Q: What does PBE+D3(BJ) give for Ge3Si3N8 in R-3m (+2.4% uniaxial strain along [0001], other dimensions held)?
A: The theoretical energy gap is 2.3 eV.

Q: What does rev-vdW-DF2 give for TiSSe in P3m1 (at the lattice parameters of HfSSe)?
A: The elastic tensor component C33 is 13.21 GPa, the elastic tensor component C44 is 8.10 GPa and the Poisson's ratio ν_H in the Hill approximation is 0.108.

Task: estimate the GGA-PBEsol result for TiCo2NiSi2 in Pmn21.
Answer: formation enthalpy -0.7 eV/atom

Q: What does DFT-LDA give for Al3P2As in P-3m1 (biaxially strained by +1% in the (0001) plane)?
A: The theoretical energy gap is 0.0 eV.

Task: estimate the HSEsol result for Ba3HfO5 in I4/mcm.
Answer: theoretical E_g^dir 3.835 eV

Q: What does GLLB-SC give for Ge2SSe in Pmn21 (remark: doubtful)?
A: The average electron effective mass is 0.34 m_e.

Task: estimate the r2SCAN+rVV10 result for CrHf4NbN6 in P-3m1 (+2.4% strain applied along the [0001] axis).
Answer: net magnetization 0.2 μB/atom

As measured, unstrained YCo5 (P6/mmm) has a saturation moment per atom of 1.388 μB.
Q: What does r²SCAN give for CaCu5-type YCo5 (biaxially strained by -1.5% in the (0001) plane)?
A: The net magnetization is 1.3 μB/atom.

Task: estimate the PET-OMat-S+D3(BJ) (machine-learned potential) result for TiSnS2Se2 in P3m1.
Answer: formation enthalpy -0.8 eV/atom

Task: estimate the GGA-PBE result for lanarkite (Pb2SO5) (-2% strain applied along the [010] axis).
Answer: theoretical E_g^dir 3.263 eV

Task: estimate the GGA-PBEsol result for Ba2HfZrO6 in P4/mmm (biaxially strained by -1.6% in the (110) plane) (remark: doubtful).
Answer: hole eff. mass (directional harmonic avg.) 1.240 m_e

Task: estimate the GGA-PBE result for Ti4CoNi3Si4 in Pm (+1% biaxial strain in the (001) plane).
Answer: a-axis lattice constant 6.215 Å, length of lattice vector b 3.698 Å, unit-cell edge length c 6.962 Å, ρ_calc 5.592 g/cm³, mean nearest-neighbour (NN) spacing 2.404 Å and minimum distance from Si to its nearest neighbors 2.290 Å

Task: estimate the GGA-PBEsol result for a 2D sheet of MgB2H8.
Answer: separation of the outermost nuclei along the surface normal 5.660 Å, a-axis lattice constant 4.454 Å and average of the 4 shortest interatomic distances from the B site 1.222 Å

Task: estimate the GGA-PBEsol result for Ti2CN in P-3m1 (+1.5% strain applied along the [0001] axis).
Answer: average DOS within approximately ±0.2 eV of the Fermi level 0.415 states/eV per atom and ⟨v_F⟩ 3.751 10⁵ m/s

Task: estimate the GGA-PBE result for tungsten triselenide in P-421m.
Answer: hole eff. mass (directional harmonic avg.) 1.543 m_e

Q: What does PBE+D3(BJ) give for GaB5N4Sb2 in Amm2?
A: The formation enthalpy is 0.2 eV/atom.